First-principles data

Formula, Symmetry, Case, Functional, Remark, Result, measured
monoclinic wolframite-type CuWO4, -, +3% biaxial strain parallel to (010), HSE, not the ground state, lattice constant a 4.874 Å, -
Zr4AsP3Te2Se2, No. 1, -, HSE, -, volume 20.4 Å³ per atom, -
Ba2Au, Amm2, -, GGA-PBEsol, without LO-TO splitting, highest zone-center phonon frequency 94 cm⁻¹, -
Sn5S2Se3, I4/mmm, -, GGA-PBEsol, -, lowest optical phonon at the zone centre (negative if imaginary) -27.96 cm⁻¹, -
CdMg2S2O, No. 8, -, GGA-PBEsol, -, volume 19.1 Å³ per atom, -
SrPbSe2, No. 123, -, PET-OMat-S (machine-learned potential), -, volume 30.7 Å³ per atom, -
RbKAuP, P21/m, -, PBEsol+D3(BJ), -, formation energy -0.49 eV per atom, -
corundum-type In2S3, -, -3% biaxial strain parallel to (11-20), HSE, without LO-TO splitting, highest zone-center phonon frequency 365 cm⁻¹, "unstrained In2S3 (tetragonal defect spinel, I41/amd): highest zone-centre phonon = 367 cm⁻¹ (Raman scattering)"
LiBC, No. 187, -, LDA, -, density of states within about 0.2 eV of the Fermi level 0.051 states/eV per atom, -
ZrWCoSi2, No. 119, -, GGA-PBEsol, without LO-TO splitting, highest zone-center phonon frequency 518 cm⁻¹, -
AlB2N3, Cm, -, HSE, -, calculated band gap 4.02 eV, -
Al4SnAs2Se, No. 121, -, TM, -, calculated band gap 0.86 eV, -
SrPtSb2, No. 65, -, GGA-PBEsol, doubtful, mean Fermi velocity 5.011 10⁵ m/s, -
Zr4AuIn3, No. 123, -, HSE, -, formation energy -0.44 eV per atom, -
Cs3Rb2CuSb2, No. 166, -, r²SCAN, without LO-TO splitting, highest zone-center phonon frequency 231 cm⁻¹, -
RuPt, No. 187, -, GGA-PBEsol, -, volume 14.2 Å³ per atom, -
KMnS2, I-4m2, -, GGA-PBEsol, not the ground state, volume 22.0 Å³ per atom, -
Na2HgO2, No. 139, uniaxial strain ε = -1.5% along [100], B3LYP, -, calculated smallest direct gap 3.384 eV, -
KCaAs, P4/nmm, -, GGA-PBEsol, -, lowest optical phonon at the zone centre (negative if imaginary) 49.26 cm⁻¹; mean electronic relative permittivity 5.915; long-wavelength refractive index (mean over directions) 2.432, -
InGa3As2Sb2, No. 6, -, GGA-PBEsol, -, calculated band gap 0.00 eV, -
AlCo2Ga, No. 225, -, r²SCAN, -, density 7.840 g/cm³; mean distance to the nearest neighbour 2.453 Å; lattice constant a 5.665 Å; mean distance from the Al site to its 8 nearest neighbours 2.453 Å, -
ScNiGe, No. 186, -, GGA-PBEsol, -, bulk modulus 129 GPa, -
K2SeI4, I4/mmm, -, GGA-PBEsol, -, elastic Debye temperature 112.7 K, -
SbTaO4, Cmc21, -, MVS, -, calculated smallest direct gap 3.496 eV, "SbTaO4 (Pna21): band gap = 3.7 eV (powder, diffuse reflectance)"